Computed values

compound & space group & system & method & remark & V/N [Å³ per atom] & lab value \\
\hline
BrI2 & C2, #5 & - & r²SCAN+D3(BJ) & - & 40.6 & - \\
Ba2CaO3S3Zn3 & R3, #146 & -1.5% (0001) biaxial strain & PBEsol & - & 19.0 & - \\
B3CHf2 & Imm2, #44 & - & LDA & - & 9.2 & - \\
Mo3V4W & Fmmm, #69 & - & r²SCAN+SOC & - & 14.4 & - \\
CNV4 & P-3m1, #164 & - & SevenNet-l3i5 (machine-learned potential) & - & 10.7 & - \\
BiCaCdNa & F-43m, #216 & - & MS2 & - & 27.9 & - \\
KS (dipotassium disulfide) & Immm, #71 & - & r²SCAN & - & 32.7 & - \\
ClCs4I4Tl & I4, #79 & - & HSE06 & - & 54.4 & - \\
Fe3GaSn2 & P6/mmm & - & HSE06 & - & 17.9 & - \\
B4Ta3 & Immm, #71 & - & HSE03 & - & 10.3 & volume 10.30 Å³/atom (diffraction) \\
Cl4Cs2F2Mn & I4/mmm, #139 & - & rMS-RPBEl & - & 33.9 & - \\
CsRbTe & F-43m, #216 & - & HSE06 & - & 56.3 & - \\
Ga3NPSb & P3m1, #156 & at 6 gigapascals & HSEsol & - & 18.1 & - \\
Ag8Pt & I4/mmm, #139 & - & GFN1-xTB (tight binding) & - & 18.6 & - \\
Cd2FN & I41/amd, #141 & - & PET-MAD-S 1.6 (machine-learned potential) & - & 14.6 & - \\
BCd2Cl2O3Rb & R32, #155 & - & HISS & - & 25.5 & - \\
GaN4PZn2 & I-4, #82 & +2% (001) biaxial strain & r²SCAN+D4 & - & 10.7 & - \\
Ta3W2Ru & P4/mmm & - & HSE06 & - & 16.4 & - \\
Al2InP3 & I-4m2, #119 & +1% (001) biaxial strain & GFN1-xTB (tight binding) & - & 23.3 & - \\
BaPbTe2 & R3m, #160 & - & PBEsol & - & 37.6 & - \\
BaCd2O3 & Immm, #71 & - & MACE-MPA-0 (machine-learned potential) & - & 16.3 & - \\
PtSb2 (platinum diantimonide) & Pnnm, #58 & - & PBEsol & - & 23.4 & PtSb2 (Pa-3): volume 22.28 Å³/atom (diffraction) \\
TaPSe & Immm & - & PBEsol & doubtful: it relaxed to a cell whose proportions differ from the given one's by over 8% & 17.0 & - \\
Bi2O2Te & I4/mmm & +1% uniaxial strain along [001] & r²SCAN+D3(BJ) & - & 20.1 & - \\